Calculated properties

Calculations on rhombohedral ZnPdLa₂O₆ (R3̄, rhombohedral) with HSE yield a calculated band-gap energy of 3.15 eV.

Calculations on trigonal ZnCoBa₂O₂S₂ (P3m1, trigonal) (+1.2% equibiaxial strain in (0001)) with MACE-MPA-0 (machine-learned potential) yield an energy difference ΔE with respect to the unstrained lattice of 1.937 meV per atom and an average in-plane stress (tensile positive) of 1.156 GPa.

Calculations on monoclinic In₄Ag₅Ni (C2/m, monoclinic) (+1.2% equibiaxial strain in (001)) with optB88-vdW yield a density of electronic states g(E) within roughly 0.2 eV on either side of the Fermi level of 0.445 states/eV per atom.

With HSE, we obtain for Sn5S2Se2Te (R3m) a calculated E_g (direct) of 0.363 eV.

Calculations on KScS2 (C2) (on the lattice of KAlS2) with GGA-PBEsol yield an electron effective mass m* of 1.95 m₀.

Calculations on orthorhombic InScY₂N₄ (Cmmm, orthorhombic) with GGA-PBEsol yield a cell volume per atom of 13.2 Å3/atom.

Calculations on triclinic C₄H₈N₁₀O₈ (P1̄, triclinic) (-3% equibiaxial strain in (001)) with r2SCAN+D3(BJ) yield a lattice parameter a of 5.591 Å, a cell length b of 7.079 Å, a c lattice constant of 8.585 Å, a ρ of 1.945 g/cm3, a ⟨d_NN⟩ of 1.196 Å and a d_min(H–first shell) of 1.021 Å. In the lab, C4H8N10O8 (P-1) shows a = 5.769, b = 7.321, c = 8.406 Å (single crystal, 296 K, single-crystal X-ray diffraction, on the paper's own axes).

Calculations on orthorhombic SnInAl₂Cu₂Sc₂ (Cmmm, orthorhombic) with r²SCAN yield an E_form of -0.34 eV/atom.

With HSE, we obtain for LiHfCoGe (F-43m) a bulk modulus of 156 GPa.

Calculations on monoclinic Hf₂Te (C2/m, monoclinic) ((001) plane strained biaxially by +3%, remaining dimensions unchanged) with GGA-PBEsol yield a density of electronic states g(E) within roughly 0.4 eV on either side of the Fermi level of 0.755 states/eV per atom, an energy difference ΔE with respect to the unstrained lattice of 24.23 meV per atom and an average in-plane stress (tensile positive) of 5.293 GPa.

Calculations on cubic HfSrGe₂O₆ (F4̄3m, cubic) (at the lattice parameters of SrHfPb₂O₆) with r²SCAN (remark: doubtful) yield a reciprocal of the direction-averaged inverse hole effective mass of 1.508 m₀.

Calculations on triclinic C₂₀H₁₆Br₄FeS₈Se₈ (P1̄, triclinic) (-0.8% equibiaxial strain in (010)) with rVV10 yield a net magnetization of 0.08 μB per atom.

Calculations on chalcopyrite InAgS₂ (+1.5% equibiaxial strain in (001)) with LDA yield a calculated E_g (direct) of 0.208 eV. Experimentally, unstrained InAgS2 (chalcopyrite, I-42d) has a band gap of 1.9 eV (298 K, low-temperature form).

Calculations on monoclinic Sn₇HfB₄N₄ (Cm, monoclinic) with r²SCAN yield a lattice parameter a of 6.503 Å, a cell length b of 6.218 Å, a c lattice constant of 13.76 Å, a ρ of 6.678 g/cm3, a ⟨d_NN⟩ of 2.057 Å and a β angle of the conventional unit cell of 97.72 °.

Calculations on orthorhombic Ca₂Mg₂CsAs₃ (Pmmm, orthorhombic) with HSE (remark: doubtful: it includes the strain energy of another functional's geometry) yield an E_form of -0.89 eV/atom.

Calculations on Ti2Cu3Ga (Cmmm) with BLYP yield a net magnetization of 0.29 μB per atom.

Calculations on monoclinic C₂H₁₂F₆N₆Ti (C2/m, monoclinic) ((001) plane strained biaxially by +2.4%, remaining dimensions unchanged) with LDA yield a calculated band-gap energy of 3.06 eV.

With DSH, we obtain for NaLi2CrF6 (R-3) a net magnetization of 0.30 μB per atom.

With r²SCAN, we obtain for orthorhombic SnGeO₄ (Cmmm, orthorhombic) a cell volume per atom of 10.7 Å3/atom.

With PET-OMat-S+D3(BJ) (machine-learned potential), we obtain for C2H7ClN4O5 (P21/c) (at 6 GPa) a cell volume per atom of 7.9 Å3/atom.

Calculations on hexagonal Pb₃Si₃N₈ (P6̄, hexagonal) (-0.8% equibiaxial strain in (0001)) with HSE yield a calculated E_g (direct) of 1.401 eV, an energy difference ΔE with respect to the unstrained lattice of 1.564 meV per atom and an average in-plane stress (tensile positive) of -2.066 GPa.

With WC, we obtain for orthorhombic InPd₆Ge (Fmmm, orthorhombic) a calculated band-gap energy of 0.00 eV.

With GGA-PBEsol, we obtain for monoclinic FeZr₅ (C2/m, monoclinic) a density of electronic states g(E) within roughly 0.2 eV on either side of the Fermi level of 1.168 states/eV per atom.

With r²SCAN, we obtain for orthorhombic Ru₇Ti₂ (Fmmm, orthorhombic) a ρ of 10.19 g/cm3, a ⟨d_NN⟩ of 2.503 Å, a lattice parameter a of 4.636 Å, a cell length b of 9.057 Å, a c lattice constant of 12.47 Å and an average first-shell bond length around the Ru site of 2.734 Å.

Calculations on Cu2ZnSiS3Te (Cm) (Cm order with 50% unlike pairs) with GW (G0W0 from PBEsol) yield a calculated band-gap energy of 1.54 eV.

With GGA-PBEsol, we obtain for monoclinic La₆SbBi₅ (C2/m, monoclinic) (+1.5% uniaxial deformation along [100]) a cell volume per atom of 35.1 Å3/atom.

Calculations on cubic CS₂ (Pa3̄, cubic) ((001) plane strained biaxially by +1.6%, remaining dimensions unchanged) with r2SCAN+D3(BJ) yield an energy difference ΔE with respect to the unstrained lattice of 0.338 meV per atom and an average in-plane stress (tensile positive) of 0.226 GPa.

Calculations on C16H28AgN2O2 (C2/c) with r2SCAN+D3(BJ) yield a mean distance d_avg of the 4 nearest atoms from the Ag site of 2.175 Å.

Calculations on rhombohedral AlY₃Te₆ (R3̄, rhombohedral) with GGA-PBEsol (remark: doubtful: the gap is so narrow that the bands may be inverted) yield an electron effective mass m* of 0.41 m₀.

With r²SCAN, we obtain for rhombohedral AlCr₂ScO₆ (R3, rhombohedral) an E_form of -2.97 eV/atom.

Calculations on hexagonal Co₂ScC (P6₂22, hexagonal) (-1.2% uniaxial deformation along [11̄00]) with PBEsol+DMFT yield a largest long-lived d-shell local moment in the paramagnetic state of 0.205 μB, a largest instantaneous d-shell magnetic moment of 1.424 μB and a quasi-particle mass in units of the bare band mass of 1.406.

With PBEsol+DMFT, we obtain for VTaSiC3 (P3m1) (-1% uniaxial strain along [1-100]) a largest long-lived d-shell local moment in the paramagnetic state of 0.187 μB, a largest instantaneous d-shell magnetic moment of 1.700 μB and a quasi-particle mass in units of the bare band mass of 1.115.